Simulation summary

With r²SCAN, we obtain for CaGa2O7P2 in R32, rhombohedral a V/N of 14.8 Å^3/atom.

Calculations on monoclinic MoO4Zn with HSE06 yield a V/N of 11.0 Å^3/atom. Experiment gives MoO4Zn (P-1) a volume of 14.27 Å³/atom (diffraction).